DFT results

DFT-r2SCAN predicts that Ag4VFe3O8 (space group P1) has a net spin moment of 0.19 μB per atom.
DFT-PBE gives rock-salt SrTe (space group Fm-3m, no. 225) (+1% uniaxial strain along [111]) an ε<sub>∞</sub> (isotropic average) of 5.931, a directionally averaged long-wavelength refractive index of 2.435 and a linear birefringence (e-ray index minus o-ray index) of 0.005. Experiment gives unstrained SrTe (Fm-3m) a refractive index of 2.408 (at 589 nm).
rev-vdW-DF2 predicts that PbZrCO (space group P3m1, no. 156) has a ΔE<sub>f</sub> of -0.65 eV/atom.
CHGNet 0.3.0 (machine-learned potential) gives B2 MgSc (space group Pm-3m, no. 221) a v<sub>L</sub> (polycrystal) of 4.066 km s⁻¹, a transverse elastic wave velocity in the polycrystal of 1.695 km s⁻¹ and an elastic-constant Debye temperature T<sub>D</sub> of 201.0 K.
DFT-PBEsol gives monoclinic Al2GaInP4 (space group No. 8) (remark: doubtful) a conduction-band effective mass of 0.34 mₑ.
DFT-r2SCAN gives an atomically thin sheet of MoReS<sub>4</sub> (+1.6% biaxial strain in its plane) (remark: without LO-TO splitting) a highest optical phonon frequency at Γ of 427 cm⁻¹.
vdW-DF-C09 gives Rb<sub>2</sub>PbSnIBr<sub>5</sub> (space group Pmmm, no. 47) (remark: doubtful: it includes the strain energy of another functional's geometry) a ΔE<sub>f</sub> of -1.51 eV/atom.
DFT-PBEsol predicts that Pd<sub>2</sub>InGe (space group Pmn2<sub>1</sub>, no. 31) has a D(E) averaged from about 0.2 eV below to about 0.2 eV above E<sub>F</sub> of 0.308 states/eV per atom.
PET-MAD-S 1.6 (machine-learned potential) gives zinc-blende SnGe an energy per atom referenced to the P2 structure of -264.9 meV per atom.
PBE+U predicts that GdCr<sub>10</sub>Ga<sub>3</sub>C (space group Fmm2, no. 42) has a net spin moment of 0.47 μB per atom.
DFT-PBE predicts that ε-Ag<sub>3</sub>Sn (space group Pmmn, no. 59) (+4.5% biaxial strain in the (010) plane) has a D(E) averaged from about 0.2 eV below to about 0.2 eV above E<sub>F</sub> of 0.290 states/eV per atom and an average in-plane stress (tensile positive) of 4.959 GPa.
vdW-DF-C09 gives AuNiBi<sub>2</sub> (space group P-3m1, no. 164) a frequency of the lowest Γ-point optical mode (negative values denote imaginary frequencies) of 78.40 cm⁻¹.
PET-MAD-S 1.6 (machine-learned potential) predicts that rutile SnO<sub>2</sub> (space group P4<sub>2</sub>/mnm, no. 136) (+1.5% biaxial strain in the (001) plane, other dimensions held) (remark: without LO-TO splitting) has a highest optical phonon frequency at Γ of 724 cm⁻¹. Experimentally, unstrained SnO2 (rutile (cassiterite), P42/mnm) has a highest zone-centre phonon of 773 cm⁻¹ (Raman).
DFT-PBE predicts that CuPb<sub>4</sub>Se<sub>4</sub>S<sub>4</sub> (space group R3m, no. 160) has a volume of 27.6 Å³/atom.
DFT-PBE gives CuPt-ordered Ga<sub>2</sub>AsSb a volume of 26.9 Å³/atom.
DFT (LDA) predicts that HfZrSi<sub>2</sub>O<sub>8</sub> (space group P2, no. 3) has a harmonic mean of the directional hole effective masses of 1.504 mₑ.